DFT results

1. ScMo2AlC2 (P63/mmc): DFT-r2SCAN room-temperature resistivity 83.0 μΩ·cm
2. Y3HfN4 (Cmmm): PBEsol with spin–orbit coupling room-temperature resistivity 14.0 μΩ·cm
3. Hf$_{6}$PtAl$_{2}$ (#189): PBEsol with spin–orbit coupling room-temperature resistivity 100.0 μΩ·cm
4. LaPtGe (I41md): PBEsol with spin–orbit coupling room-temperature resistivity 130.0 μΩ·cm
5. ZrNiAl-type ErPdAl: DFT-r2SCAN room-temperature resistivity 30.0 μΩ·cm
6. orthorhombic perovskite SrNbO$_{3}$: DFT-r2SCAN room-temperature resistivity 11.0 μΩ·cm [experimental value: SrNbO3 (Pnma): resistivity 38 μΩ cm (film, 295 K, van der Pauw)]
7. Nb$_{4}$CoSi (#124): DFT-r2SCAN room-temperature resistivity 100.0 μΩ·cm
8. La$_{2}$RhIrB$_{2}$N$_{2}$ (#115): PBEsol with spin–orbit coupling room-temperature resistivity 23.0 μΩ·cm
9. Sb$_{2}$Te (#63): PBEsol with spin–orbit coupling room-temperature resistivity 21.0 μΩ·cm
10. Sc$_{4}$Bi$_{3}$Te (#65): DFT-r2SCAN room-temperature resistivity 25.0 μΩ·cm
11. Heusler ScAu$_{2}$In: DFT-r2SCAN room-temperature resistivity 23.0 μΩ·cm
12. Sc$_{3}$GeN (#63): DFT-r2SCAN room-temperature resistivity 44.0 μΩ·cm
13. Ni$_{3}$Ge$_{4}$ (#12): DFT-r2SCAN room-temperature resistivity 23.0 μΩ·cm
14. LaRu2GeN (Cmcm): DFT-r2SCAN room-temperature resistivity 37.0 μΩ·cm
15. WC-type molybdenum monocarbide: DFT-r2SCAN room-temperature resistivity 8.4 μΩ·cm [experimental value: MoC (hexagonal): resistivity 50 μΩ cm]
16. Ta2N (P-31m): PBEsol with spin–orbit coupling room-temperature resistivity 29.0 μΩ·cm [experimental value: Ta2N (phase not stated): resistivity 263 μΩ cm (293 K)]
17. L10 TiGa: DFT-r2SCAN room-temperature resistivity 15.0 μΩ·cm
18. Hf$_{3}$C$_{2}$N (#164): DFT-r2SCAN room-temperature resistivity 10.0 μΩ·cm
19. TaRh$_{2}$Zn (#139): DFT-r2SCAN room-temperature resistivity 13.0 μΩ·cm
20. Ti$_{2}$NbSi$_{2}$ (#127): DFT-r2SCAN room-temperature resistivity 19.0 μΩ·cm
21. Mg$_{2}$IrAg$_{2}$ (#139): DFT-r2SCAN room-temperature resistivity 6.3 μΩ·cm
22. A15 W3Si (Pm-3n): DFT-r2SCAN room-temperature resistivity 14.0 μΩ·cm [experimental value: resistivity 93 μΩ cm (293 K)]
23. LaPdP (#194): DFT-r2SCAN room-temperature resistivity 65.0 μΩ·cm
24. rhombohedral phosphorus: DFT-r2SCAN room-temperature resistivity 39.0 μΩ·cm